Relaxed structures from a DFT study of Pd on Sb's site in Sb2S3 (Pnma)

They can include metastable forms and reference structures, such as a clean host or a free molecule. Learned potentials proposed many of the starting structures, and made any amorphous part.

A periodic cell (PdS72Sb47, atomic moments summing to 0.7 μB), relaxed in r2SCAN+rVV10:
120
Lattice="0 11.4668 -11.2231 0 -11.4668 -11.2231 -11.522 0 -11.2231" pbc="T T T"
S -11.518 -0.5 -29.823
Sb -11.515 3.244 -29.652
Sb -9.597 -1.157 -28.082
Sb -11.519 -4.549 -27.302
S -7.683 1.448 -27.015
S -11.515 1.459 -27.016
S -11.519 -2.285 -26.311
S -7.667 -2.286 -26.321
Sb -9.594 2.536 -25.735
S -9.587 -5.185 -25.548
S -9.605 6.28 -25.543
S -9.593 0.522 -24.217
S -5.733 0.503 -24.227
Sb -5.743 -3.184 -24.035
Sb -9.58 -3.144 -24.046
S -11.516 -7.696 -23.611
S -7.651 3.432 -23.461
S -11.514 3.444 -23.448
S -7.67 -4.265 -22.773
S -11.517 -4.206 -22.767
S -11.52 7.207 -22.76
S -7.693 7.189 -22.763
Pd -11.517 -9.962 -22.576
Sb -11.515 1.174 -22.471
Sb -7.623 1.167 -22.478
Sb -3.706 1.183 -22.47
Sb -9.65 -6.834 -21.872
Sb -9.582 4.559 -21.699
Sb -5.707 4.551 -21.683
S -9.587 -1.425 -21.396
S -5.747 -1.434 -21.396
S -1.92 -1.412 -21.395
S -9.597 10.054 -21.396
S -9.83 -9.208 -21.023
S -1.678 2.257 -21.021
S -9.581 2.301 -20.704
S -5.719 2.29 -20.698
Sb -11.517 -2.524 -20.141
Sb -7.669 -2.531 -20.139
Sb -3.824 -2.533 -20.142
Sb -7.69 8.934 -20.145
Sb -11.519 8.962 -20.141
S -11.514 -6.252 -20.035
S -7.74 -6.31 -19.982
S -11.514 5.223 -19.957
S -3.766 5.154 -19.979
S -3.855 -6.255 -19.949
S -7.653 5.214 -19.946
S -11.517 -0.496 -18.621
S -7.673 -0.508 -18.614
S -3.834 -0.516 -18.61
S -7.682 10.951 -18.612
Sb -7.672 3.185 -18.469
Sb -7.698 -8.274 -18.416
Sb -11.514 3.205 -18.429
Sb -3.807 3.187 -18.411
S -9.601 -3.426 -17.847
S -5.763 -3.43 -17.839
S -1.914 -3.433 -17.833
S -9.602 8.035 -17.832
S -5.755 8.037 -17.843
S -5.791 -7.224 -17.18
S -1.933 -7.17 -17.179
S -9.619 -7.142 -17.165
S -5.716 4.241 -17.181
S -9.576 4.296 -17.176
S -1.889 4.323 -17.164
Sb -9.601 -1.158 -16.869
Sb -5.759 -1.163 -16.859
Sb -1.918 -1.159 -16.86
Sb -5.757 10.305 -16.864
Sb -3.84 -4.552 -16.082
Sb -11.52 -4.534 -16.069
Sb -7.685 -4.549 -16.08
Sb -7.679 6.917 -16.082
Sb -3.832 6.918 -16.081
S -11.516 1.48 -15.796
S -3.825 1.451 -15.795
S -3.779 -10.063 -15.715
S -7.731 1.404 -15.712
S -11.519 -2.266 -15.093
S -7.681 -2.28 -15.103
S -3.847 -2.288 -15.096
S -3.834 9.187 -15.107
Sb -5.745 -8.953 -14.5
Sb -1.89 -8.873 -14.527
Sb -5.769 2.515 -14.497
Sb -1.915 2.536 -14.511
Sb -9.621 2.596 -14.523
S -5.767 -5.213 -14.33
S -1.928 -5.186 -14.325
S -5.748 6.256 -14.331
S -1.914 6.281 -14.32
S -5.774 0.501 -13.005
S -1.916 0.521 -12.994
S -1.676 -10.805 -12.846
Sb -9.606 -3.161 -12.797
Sb -5.775 -3.186 -12.812
Sb -1.936 -3.147 -12.822
S -9.837 0.661 -12.847
Sb -1.914 8.306 -12.796
S -3.831 -8.02 -12.263
S -7.678 3.443 -12.267
S -3.856 3.431 -12.237
S -3.845 -4.266 -11.55
S -3.825 7.19 -11.539
Sb -3.888 1.167 -11.257
Sb -7.805 1.182 -11.248
Sb -1.866 -6.835 -10.643
Sb -5.798 4.553 -10.463
Sb -1.921 4.561 -10.478
S -5.767 -1.437 -10.174
S -1.927 -1.426 -10.172
S -5.794 2.29 -9.478
S -1.927 2.302 -9.48
Sb -3.843 -2.533 -8.915
S -3.842 -0.508 -7.394
Sb -3.836 3.185 -7.245
S -1.914 -3.426 -6.627
Sb -1.916 -1.158 -5.647

A periodic cell (PdS36Sb23, charge -1), relaxed in r2SCAN+rVV10 with forces of up to 0.16 eV/Å left:
60
Lattice="0 0 -11.2231 0 -11.4668 0 -11.522 0 0" pbc="T T T"
Sb -1.751 -6.855 -10.621
Sb -9.528 -6.79 -10.472
Sb -5.638 -6.93 -10.375
S -9.655 -1.386 -10.154
S -5.804 -1.451 -10.144
S -1.994 -1.484 -10.115
S -1.695 -9.268 -10.023
S -5.746 -9.214 -9.454
S -9.493 -9.005 -9.34
Sb -3.888 -2.621 -8.908
Sb -0.038 -2.559 -8.899
Sb -7.755 -2.535 -8.936
S -3.679 -6.377 -8.726
S -0.09 -6.212 -8.748
S -7.422 -6.172 -8.615
Sb -7.669 -8.304 -7.382
S -7.706 -0.552 -7.352
S -3.885 -0.606 -7.354
S -0.029 -0.558 -7.363
Sb -0.047 -8.243 -7.21
Sb -3.743 -8.301 -7.075
S -9.625 -3.483 -6.583
S -5.791 -3.483 -6.555
S -1.927 -3.487 -6.599
S -9.634 -7.198 -6.045
S -5.585 -7.256 -5.859
S -1.863 -7.171 -5.808
Sb -9.645 -1.192 -5.619
Sb -5.793 -1.207 -5.596
Sb -1.964 -1.224 -5.623
Sb -7.705 -4.583 -4.855
Sb -3.882 -4.612 -4.82
Sb -0.03 -4.586 -4.821
S -0.002 -10.094 -4.651
S -7.762 -10.097 -4.551
S -3.831 -10.092 -4.486
S -7.705 -2.326 -3.861
S -3.846 -2.324 -3.84
S -0.038 -2.315 -3.836
Sb -9.628 -8.928 -3.422
Sb -5.778 -8.977 -3.236
Sb -1.876 -9.225 -3.12
S -9.606 -5.176 -3.072
S -5.776 -5.217 -3.076
S -1.93 -5.238 -3.058
S -5.899 -10.997 -1.752
S -1.938 -11.288 -1.697
S -9.923 -10.759 -1.711
Sb -5.754 -3.176 -1.566
Sb -1.936 -3.185 -1.6
Sb -9.587 -3.141 -1.571
S -3.893 -8.162 -1.15
S -7.703 -7.95 -0.977
S -11.243 -7.68 -0.893
Pd -0.294 -9.893 -0.595
S -7.668 -4.27 -0.302
S -3.856 -4.291 -0.303
S -11.493 -4.217 -0.29
Sb -3.893 -10.379 -0.05
Sb -7.899 -10.201 -0.004

A periodic cell (PdS36Sb23, charge -1), relaxed in r2SCAN+rVV10 with forces of up to 0.16 eV/Å left:
60
Lattice="0 0 -11.2231 0 -11.4668 0 -11.522 0 0" pbc="T T T"
Sb -7.799 -10.255 -11.209
Sb -1.782 -6.876 -10.695
Sb -9.607 -6.856 -10.62
Sb -5.676 -6.92 -10.37
S -9.646 -1.385 -10.156
S -5.809 -1.459 -10.144
S -2.003 -1.453 -10.125
S -1.629 -9.249 -9.914
S -9.621 -9.115 -9.554
S -5.76 -9.198 -9.44
Sb -7.748 -2.55 -8.934
Sb -3.888 -2.61 -8.903
Sb -0.04 -2.532 -8.915
S -0.024 -6.235 -8.81
S -3.718 -6.364 -8.731
S -7.542 -6.217 -8.67
Sb -7.668 -8.296 -7.355
S -7.716 -0.555 -7.359
S -3.886 -0.589 -7.366
S -0.035 -0.531 -7.367
Sb -11.52 -8.225 -7.242
Sb -3.76 -8.313 -7.133
S -9.638 -3.471 -6.585
S -5.795 -3.472 -6.577
S -1.935 -3.477 -6.6
S -9.604 -7.189 -6.011
S -5.657 -7.318 -5.908
S -1.872 -7.168 -5.875
Sb -9.656 -1.186 -5.621
Sb -5.812 -1.197 -5.611
Sb -1.971 -1.203 -5.632
Sb -7.72 -4.577 -4.857
Sb -3.874 -4.587 -4.833
Sb -0.031 -4.573 -4.824
S -11.504 -10.077 -4.581
S -7.735 -10.119 -4.48
S -3.763 -10.114 -4.487
S -7.707 -2.312 -3.876
S -3.863 -2.309 -3.859
S -0.037 -2.3 -3.845
Sb -9.612 -8.939 -3.303
Sb -1.87 -9.096 -3.192
Sb -5.76 -9.029 -3.225
S -9.607 -5.169 -3.078
S -5.783 -5.217 -3.089
S -1.944 -5.187 -3.065
S -5.761 -11.021 -1.742
S -1.774 -11.085 -1.625
S -9.851 -10.814 -1.627
Sb -5.769 -3.183 -1.575
Sb -9.593 -3.126 -1.58
Sb -1.949 -3.133 -1.591
S -3.833 -8.106 -1.077
S -11.363 -7.614 -1.085
S -7.656 -8.026 -1.041
Pd -0.053 -9.997 -0.266
S -7.684 -4.271 -0.31
S -3.851 -4.278 -0.313
S -11.516 -4.168 -0.289
Sb -3.741 -10.351 -0.035

A periodic cell (PdS36Sb23, charge -1), relaxed in r2SCAN+rVV10:
60
Lattice="0 0 -11.2231 0 -11.4668 0 -11.522 0 0" pbc="T T T"
Pd -1.179 -10.428 -11.035
Sb -9.743 -7.101 -10.474
Sb -5.837 -6.955 -10.463
Sb -1.927 -6.956 -10.461
S -1.782 -1.232 -10.281
S -9.537 -1.437 -10.17
S -5.742 -1.415 -10.159
S -5.798 -9.176 -9.458
S -9.647 -9.257 -9.343
S -1.931 -9.114 -9.212
Sb -7.636 -2.561 -8.889
Sb -11.481 -2.418 -8.918
Sb -3.783 -2.375 -8.879
S -7.804 -6.236 -8.814
S -3.925 -6.203 -8.728
S -0.021 -6.211 -8.722
S -11.463 -0.463 -7.36
S -7.617 -0.514 -7.392
S -3.745 -0.405 -7.375
Sb -7.784 -8.239 -7.243
Sb -3.928 -8.195 -7.192
Sb -0.047 -8.234 -7.194
S -9.552 -3.399 -6.655
S -5.607 -3.366 -6.724
S -1.84 -3.401 -6.607
S -9.606 -7.106 -5.92
S -5.833 -7.109 -5.905
S -1.962 -7.135 -5.928
Sb -9.466 -1.142 -5.621
Sb -5.645 -1.132 -5.649
Sb -1.784 -1.14 -5.572
Sb -11.421 -4.541 -4.93
Sb -3.725 -4.545 -4.9
Sb -7.599 -4.562 -4.847
S -0.064 -10.057 -4.578
S -7.785 -9.997 -4.605
S -3.912 -9.991 -4.568
S -11.442 -2.277 -3.898
S -7.599 -2.258 -3.928
S -3.777 -2.278 -3.886
Sb -5.849 -8.904 -3.357
Sb -9.692 -9.092 -3.169
Sb -1.949 -8.977 -3.223
S -1.843 -5.192 -3.153
S -9.502 -5.164 -3.141
S -5.692 -5.167 -3.124
S -2.038 -11.123 -1.91
S -5.903 -10.968 -1.852
S -9.667 -11.09 -1.75
Sb -5.669 -3.155 -1.583
Sb -1.828 -3.171 -1.636
Sb -9.511 -3.148 -1.569
S -3.907 -8.061 -1.064
S -7.777 -8.096 -1.006
S -0.323 -8.484 -0.752
S -11.439 -4.274 -0.359
S -7.595 -4.266 -0.326
S -3.745 -4.229 -0.333
Sb -4.037 -10.357 -0.203
Sb -7.955 -10.371 -0.049

A periodic cell (PdS72Sb47, charge +1), relaxed in r2SCAN+rVV10:
120
Lattice="0 11.4668 -11.2231 0 -11.4668 -11.2231 -11.522 0 -11.2231" pbc="T T T"
Sb -11.464 3.188 -29.564
Sb -9.715 -1.158 -28.044
S -11.478 1.468 -26.986
S -7.645 1.453 -27.008
S -7.684 -2.257 -26.411
Sb -9.547 2.534 -25.692
S -9.6 -5.19 -25.594
S -9.718 6.227 -25.498
S -9.56 0.505 -24.207
S -5.721 0.456 -24.222
Sb -9.614 -3.181 -24.034
Sb -5.805 -3.233 -24.017
S -11.427 -7.96 -23.538
S -7.6 3.421 -23.46
S -11.462 3.448 -23.435
S -11.498 -4.302 -22.793
S -7.706 -4.31 -22.768
S -7.806 7.263 -22.737
Pd -11.286 -10.092 -22.575
Sb -3.57 1.139 -22.48
Sb -11.429 1.179 -22.462
Sb -7.536 1.152 -22.474
Sb -9.536 -6.867 -21.776
S -10.409 10.602 -21.801
Sb -5.588 4.514 -21.708
Sb -9.48 4.574 -21.706
S -5.851 -1.464 -21.363
S -9.604 -1.445 -21.409
S -2.235 -1.444 -21.381
S -9.673 -9.237 -20.969
S -1.544 2.117 -21.024
S -5.644 2.249 -20.721
S -9.523 2.328 -20.682
Sb -0.152 -2.258 -20.283
Sb -7.75 -2.556 -20.126
Sb -4.011 -2.623 -20.08
Sb -11.517 -2.549 -20.11
S -11.459 -6.322 -19.999
S -7.703 -6.322 -19.962
S -3.658 5.059 -19.998
S -7.549 5.213 -19.968
S -3.804 -6.262 -19.913
S -11.455 5.256 -19.947
Sb -7.561 9.017 -19.939
S -7.821 11.1 -18.653
S -11.498 -0.512 -18.608
S -7.735 -0.569 -18.55
S -3.954 -0.6 -18.535
S -0.157 -0.445 -18.53
Sb -11.455 3.211 -18.461
Sb -7.598 3.169 -18.508
Sb -7.665 -8.287 -18.364
Sb -3.742 3.109 -18.375
S -5.946 8.163 -18.147
S -9.647 -3.47 -17.757
S -1.995 -3.465 -17.788
S -9.671 8.048 -17.843
S -5.859 -3.495 -17.725
S -5.76 -7.228 -17.155
S -1.879 -7.203 -17.158
S -5.636 4.218 -17.202
S -9.49 4.305 -17.218
S -9.589 -7.144 -17.12
S -1.858 4.299 -17.141
Sb -5.832 10.369 -16.916
Sb -9.681 -1.173 -16.816
Sb -5.84 -1.217 -16.777
Sb -2.026 -1.19 -16.795
Sb -0.134 -4.558 -16.135
Sb -7.869 6.931 -16.146
Sb -7.745 -4.62 -15.959
Sb -3.93 -4.602 -16.04
Sb -3.884 6.833 -15.977
S -3.768 1.435 -15.778
S -11.415 1.501 -15.816
S -3.717 -10.119 -15.667
S -7.659 1.415 -15.722
S -3.994 9.199 -15.27
S -0.03 -2.304 -15.097
S -3.906 -2.35 -15.024
S -7.753 -2.348 -14.974
Sb -9.53 2.686 -14.603
Sb -5.685 -8.99 -14.472
Sb -1.8 -8.902 -14.518
Sb -5.702 2.517 -14.495
Sb -1.87 2.537 -14.475
S -1.938 -5.233 -14.319
S -5.801 6.236 -14.337
S -2.063 6.275 -14.32
S -5.813 -5.269 -14.243
S -5.687 0.495 -12.998
S -1.857 0.518 -12.969
S -9.628 0.712 -12.973
S -1.524 -10.872 -12.851
Sb -9.713 -3.153 -12.874
Sb -5.837 -3.209 -12.761
Sb -1.956 -3.208 -12.8
Sb -2.029 8.303 -12.749
S -3.735 -8.068 -12.276
S -7.576 3.446 -12.242
S -3.803 3.421 -12.205
S -0.152 7.205 -11.564
S -3.839 -4.304 -11.512
S -3.921 7.148 -11.492
Sb -7.645 1.169 -11.265
Sb -3.788 1.162 -11.221
Sb -1.746 -6.938 -10.614
Sb -5.706 4.527 -10.475
Sb -1.835 4.577 -10.425
S -1.857 -1.445 -10.191
S -5.708 -1.478 -10.139
S -5.739 2.272 -9.457
S -1.871 2.31 -9.432
Sb -3.767 -2.56 -8.933
S -3.813 -0.498 -7.434
Sb -3.788 3.175 -7.236
S -1.918 -3.431 -6.654
Sb -1.995 -1.162 -5.683
Sb -0.031 -4.522 -4.908
S -0.087 -2.304 -3.832

A periodic cell (PdS36Sb23, charge -3), relaxed in r2SCAN+rVV10 with forces of up to 0.12 eV/Å left:
60
Lattice="0 0 -11.2231 0 -11.4668 0 -11.522 0 0" pbc="T T T"
Sb -3.683 -10.264 -11.206
Sb -9.612 -6.887 -10.564
Sb -1.834 -6.898 -10.591
Sb -5.711 -6.852 -10.289
S -5.799 -1.473 -10.17
S -1.985 -1.461 -10.161
S -9.627 -1.445 -10.172
S -1.838 -9.113 -9.544
S -5.724 -9.122 -9.396
S -9.586 -9.042 -9.397
Sb -0.036 -2.572 -8.95
Sb -7.729 -2.577 -8.93
Sb -3.879 -2.605 -8.926
S -0.029 -6.146 -8.747
S -3.849 -6.17 -8.638
S -7.529 -6.12 -8.622
S -3.867 -0.572 -7.412
S -0.014 -0.551 -7.417
S -7.696 -0.547 -7.412
Sb -11.504 -8.184 -7.296
Sb -7.693 -8.221 -7.282
Sb -3.8 -8.231 -7.186
S -9.614 -3.456 -6.633
S -1.923 -3.463 -6.644
S -5.776 -3.448 -6.615
S -9.601 -7.145 -5.956
S -1.882 -7.155 -5.898
S -5.702 -7.205 -5.842
Sb -9.598 -1.169 -5.668
Sb -1.919 -1.188 -5.666
Sb -5.747 -1.127 -5.627
Sb -7.704 -4.567 -4.902
Sb -3.897 -4.583 -4.912
Sb -0.025 -4.595 -4.85
S -3.962 -10.162 -4.662
S -0.014 -10.142 -4.665
S -7.688 -10.122 -4.649
S -7.71 -2.296 -3.899
S -3.847 -2.298 -3.916
S -0.02 -2.297 -3.894
Sb -5.8 -9.056 -3.403
Sb -9.718 -9.157 -3.176
Sb -1.86 -9.144 -3.164
S -9.599 -5.178 -3.123
S -5.769 -5.178 -3.129
S -1.938 -5.183 -3.122
S -2.009 -11.195 -1.769
S -9.526 -11.144 -1.705
S -5.787 -10.97 -1.71
Sb -9.569 -3.121 -1.627
Sb -5.75 -3.143 -1.613
Sb -1.935 -3.135 -1.628
Pd -0.088 -9.758 -1.245
S -3.76 -8.057 -1.054
S -7.753 -8.036 -1.018
S -11.438 -7.48 -1.023
S -7.655 -4.264 -0.37
S -3.848 -4.279 -0.365
S -11.515 -4.152 -0.329
Sb -7.741 -10.293 -0.043

A periodic cell (PdS72Sb47, charge -3), relaxed in r2SCAN+rVV10:
120
Lattice="0 11.4668 -11.2231 0 -11.4668 -11.2231 -11.522 0 -11.2231" pbc="T T T"
S -11.503 -0.512 -29.804
Sb -11.513 3.235 -29.733
Sb -9.565 -1.157 -28.066
Sb -11.511 -4.564 -27.246
S -7.699 1.393 -27.007
S -11.504 -2.291 -26.27
S -7.655 -2.292 -26.288
Sb -9.596 2.484 -25.729
S -9.586 6.247 -25.561
S -9.572 -5.186 -25.516
S -9.578 0.485 -24.197
S -5.705 0.521 -24.188
Sb -5.726 -3.175 -24.025
Sb -9.56 -3.124 -24.047
S -11.472 -7.432 -23.432
S -11.496 3.417 -23.438
S -7.681 3.439 -23.435
S -7.644 -4.257 -22.772
S -11.503 7.152 -22.754
S -7.669 7.164 -22.765
S -11.512 -4.135 -22.738
Sb -7.577 1.17 -22.494
Sb -11.501 1.174 -22.41
Sb -3.631 1.178 -22.44
Sb -9.613 -6.841 -21.743
Sb -9.55 4.516 -21.693
Sb -5.733 4.583 -21.564
S -1.899 -1.453 -21.368
S -9.557 -1.434 -21.371
S -5.722 -1.45 -21.374
S -9.579 10 -21.368
S -9.598 2.28 -20.682
S -5.744 2.296 -20.674
S -1.874 2.398 -20.695
S -9.585 -9.041 -20.63
Sb -11.498 -2.571 -20.18
Sb -7.637 -2.561 -20.133
Sb -3.793 -2.552 -20.11
Sb -11.502 8.934 -20.098
Sb -7.682 8.905 -20.11
S -3.784 -6.258 -19.886
S -11.521 -6.169 -19.916
S -11.502 5.244 -19.929
S -7.663 5.197 -19.911
S -7.525 -6.171 -19.814
S -3.957 5.296 -19.835
S -11.499 -0.551 -18.62
S -7.655 -0.544 -18.606
S -3.817 -0.525 -18.592
S -7.673 10.94 -18.6
Sb -7.702 -8.264 -18.508
Sb -3.799 3.217 -18.505
Sb -11.491 3.249 -18.392
Sb -7.661 3.161 -18.305
S -9.58 -3.466 -17.845
S -5.742 -3.447 -17.822
S -1.897 -3.431 -17.811
S -9.588 8.036 -17.81
S -5.739 8.019 -17.825
S -9.589 -7.198 -17.163
S -1.927 4.276 -17.157
S -5.695 -7.208 -17.069
S -1.873 -7.149 -17.088
S -5.774 4.248 -17.075
S -9.578 4.325 -17.12
Sb -9.603 -1.19 -16.862
Sb -5.783 -1.161 -16.832
Sb -1.915 -1.159 -16.842
Sb -5.694 10.313 -16.836
Sb -11.512 -4.6 -16.089
Sb -7.66 -4.582 -16.115
Sb -3.835 -4.572 -16.055
Sb -7.661 6.906 -16.054
Sb -3.839 6.888 -16.116
S -3.94 -10.087 -15.88
S -7.571 1.38 -15.859
S -11.492 1.327 -15.842
S -3.819 1.399 -15.756
S 0.001 1.404 -15.759
S -11.506 -2.315 -15.115
S -7.676 -2.316 -15.111
S -3.831 -2.293 -15.071
S -3.808 9.156 -15.114
Sb -5.739 -8.972 -14.593
Sb -5.778 2.496 -14.56
Sb -1.922 2.499 -14.49
Sb -1.799 -9.133 -14.345
S -5.747 -5.201 -14.319
S -1.909 -5.187 -14.287
Sb -9.692 2.326 -14.337
S -1.904 6.241 -14.336
S -5.736 6.265 -14.319
S -1.958 -11.179 -12.978
S -1.915 0.504 -12.952
S -9.51 0.298 -12.938
S -5.788 0.529 -12.932
Sb -9.593 -3.207 -12.79
Sb -5.763 -3.171 -12.802
Sb -1.937 -3.119 -12.822
Sb -1.897 8.248 -12.79
Pd -0.014 -9.697 -12.419
S -3.725 -8.047 -12.248
S -7.759 3.428 -12.204
S -3.81 3.443 -12.204
S -3.844 -4.253 -11.548
S -3.815 7.163 -11.534
Sb -7.829 1.173 -11.206
Sb -3.895 1.196 -11.228
Sb -1.843 -6.855 -10.554
Sb -1.905 4.538 -10.436
Sb -5.722 4.598 -10.308
S -5.76 -1.457 -10.145
S -1.924 -1.43 -10.138
S -1.871 2.277 -9.464
S -5.724 2.312 -9.408
Sb -3.84 -2.567 -8.9
S -3.83 -0.541 -7.38
Sb -3.801 3.159 -7.043
S -1.905 -3.462 -6.625
Sb -1.877 -1.191 -5.633

A periodic cell (PdS36Sb23, charge -3), relaxed in r2SCAN+rVV10 with forces of up to 0.17 eV/Å left:
60
Lattice="0 0 -11.2231 0 -11.4668 0 -11.522 0 0" pbc="T T T"
Sb -8.049 -10.232 -11.158
Sb -1.788 -7.365 -10.785
Sb -9.583 -6.821 -10.573
Sb -5.746 -6.856 -10.252
S -5.768 -1.487 -10.117
S -1.966 -1.485 -10.127
S -9.603 -1.394 -10.124
S -9.719 -9.073 -9.577
S -5.809 -9.127 -9.343
S -2.008 -9.262 -9.187
S -0.015 -6.247 -8.858
Sb -7.717 -2.556 -8.875
Sb -3.846 -2.639 -8.889
Sb -0.006 -2.555 -8.914
S -3.881 -6.186 -8.661
S -7.62 -6.132 -8.59
S -3.841 -0.592 -7.38
S -11.515 -0.535 -7.371
S -7.677 -0.533 -7.362
Sb -3.765 -8.268 -7.344
Sb -0.009 -8.174 -7.274
Sb -7.7 -8.146 -7.094
S -1.888 -3.45 -6.6
S -9.591 -3.447 -6.583
S -5.75 -3.45 -6.588
S -1.882 -7.16 -5.958
S -9.643 -7.071 -5.854
S -5.851 -7.179 -5.756
Sb -9.576 -1.167 -5.608
Sb -5.728 -1.154 -5.583
Sb -1.916 -1.16 -5.646
Sb -7.607 -4.585 -4.869
Sb -3.795 -4.579 -4.86
Sb -11.462 -4.568 -4.804
S -3.929 -10.161 -4.636
S -7.747 -10.14 -4.543
S -0.044 -10.073 -4.52
S -7.65 -2.284 -3.866
S -3.823 -2.293 -3.891
S -11.509 -2.276 -3.84
Sb -5.789 -9.09 -3.363
Sb -9.661 -8.969 -3.196
Sb -1.932 -9.131 -3.122
S -5.726 -5.184 -3.09
S -1.911 -5.17 -3.081
S -9.547 -5.109 -3.067
S -5.837 -11.087 -1.766
S -2.056 -11.132 -1.633
S -9.865 -10.869 -1.597
Sb -5.706 -3.161 -1.561
Sb -1.911 -3.126 -1.552
Sb -9.537 -3.042 -1.601
S -11.221 -7.355 -1.291
S -7.711 -8.058 -1.032
S -3.972 -8.145 -1.011
Pd -0.492 -9.464 -0.825
S -3.804 -4.316 -0.309
S -7.643 -4.227 -0.329
S -11.457 -4.097 -0.296
Sb -4.045 -10.428 -0.088

A periodic cell (PdS36Sb23, charge +1), relaxed in HSE06:
60
Lattice="0 0 -11.2231 0 -11.4668 0 -11.522 0 0" pbc="T T T"
Sb -7.763 -10.291 -11.219
Sb -3.78 -10.301 -11.215
Sb -5.762 -6.98 -10.513
Sb -9.634 -6.825 -10.54
Sb -1.911 -6.842 -10.531
S -5.782 -1.454 -10.152
S -9.623 -1.417 -10.149
S -1.942 -1.439 -10.142
S -9.827 -9.214 -9.785
S -1.69 -9.209 -9.759
S -5.788 -9.188 -9.461
Sb -7.705 -2.516 -8.919
Sb -3.855 -2.529 -8.906
Sb -0.015 -2.503 -8.899
S -7.771 -6.365 -8.764
S -3.776 -6.395 -8.75
S -11.513 -6.293 -8.767
S -7.687 -0.561 -7.348
S -3.852 -0.566 -7.35
S -0.005 -0.549 -7.34
Sb -11.508 -8.258 -7.154
Sb -7.701 -8.318 -7.237
Sb -3.822 -8.346 -7.204
S -5.758 -3.452 -6.591
S -9.599 -3.447 -6.583
S -1.915 -3.446 -6.592
S -5.76 -7.317 -6.009
S -9.585 -7.198 -5.926
S -1.915 -7.203 -5.947
Sb -9.608 -1.202 -5.625
Sb -5.77 -1.211 -5.628
Sb -1.934 -1.204 -5.624
Sb -11.507 -4.533 -4.856
Sb -7.675 -4.555 -4.847
Sb -3.825 -4.555 -4.845
S -0.021 -9.971 -4.538
S -7.761 -10.081 -4.416
S -3.781 -10.081 -4.448
S -7.67 -2.322 -3.871
S -3.845 -2.319 -3.877
S -0.001 -2.305 -3.865
Sb -9.638 -8.865 -3.307
Sb -1.923 -8.873 -3.317
Sb -5.777 -9.017 -3.201
S -9.592 -5.17 -3.108
S -5.748 -5.217 -3.116
S -1.906 -5.179 -3.107
S -5.738 -10.977 -1.713
S -9.867 -10.734 -1.567
S -1.692 -10.738 -1.558
Sb -9.577 -3.185 -1.595
Sb -5.742 -3.241 -1.587
Sb -1.906 -3.199 -1.586
S -7.657 -8.05 -0.998
S -3.867 -8.043 -0.965
S -0.015 -7.886 -1.04
S -11.492 -4.251 -0.328
S -7.673 -4.276 -0.317
S -3.806 -4.289 -0.312
Pd -0.009 -9.934 -0.076

A periodic cell (PdS36Sb23, net moment 1 μB), relaxed in HSE06:
60
Lattice="0 0 -11.2231 0 -11.4668 0 -11.522 0 0" pbc="T T T"
Sb -9.654 -6.867 -10.655
Sb -1.869 -6.873 -10.639
Sb -5.757 -6.966 -10.44
S -5.794 -1.467 -10.134
S -9.616 -1.432 -10.133
S -1.975 -1.45 -10.127
S -9.828 -9.212 -9.808
S -1.684 -9.209 -9.798
S -5.781 -9.196 -9.459
Sb -3.872 -2.555 -8.899
Sb -7.715 -2.543 -8.908
Sb -0.029 -2.505 -8.896
S -3.8 -6.375 -8.764
S -11.513 -6.285 -8.833
S -7.727 -6.346 -8.771
S -7.7 -0.577 -7.346
S -3.867 -0.583 -7.347
S -0.019 -0.547 -7.342
Sb -7.69 -8.283 -7.248
Sb -3.825 -8.309 -7.22
Sb -11.509 -8.216 -7.214
S -5.774 -3.453 -6.572
S -9.619 -3.448 -6.573
S -1.923 -3.449 -6.582
S -5.752 -7.312 -5.978
S -9.595 -7.169 -5.962
S -1.908 -7.178 -5.974
Sb -9.624 -1.195 -5.623
Sb -5.788 -1.206 -5.615
Sb -1.952 -1.198 -5.625
Sb -7.69 -4.554 -4.838
Sb -3.838 -4.553 -4.836
Sb 0 -4.536 -4.837
S -7.754 -10.091 -4.454
S -3.784 -10.094 -4.472
S -0.019 -9.998 -4.548
S -7.689 -2.314 -3.871
S -3.856 -2.31 -3.877
S -0.013 -2.302 -3.853
Sb -9.639 -8.931 -3.275
Sb -1.918 -8.936 -3.282
Sb -5.775 -9.05 -3.215
S -9.6 -5.16 -3.093
S -5.761 -5.199 -3.108
S -1.927 -5.162 -3.093
S -5.746 -10.999 -1.726
S -9.855 -10.803 -1.583
S -1.693 -10.803 -1.574
Sb -9.583 -3.165 -1.588
Sb -5.754 -3.217 -1.578
Sb -1.925 -3.172 -1.581
S 0 -7.699 -1.145
S -7.668 -8.069 -1.032
S -3.859 -8.062 -1.011
S -7.675 -4.268 -0.322
S -3.828 -4.274 -0.316
S -11.509 -4.203 -0.314
Pd -0.004 -9.95 -0.113
Sb -7.792 -10.295 -0.013
Sb -3.745 -10.299 -0.014
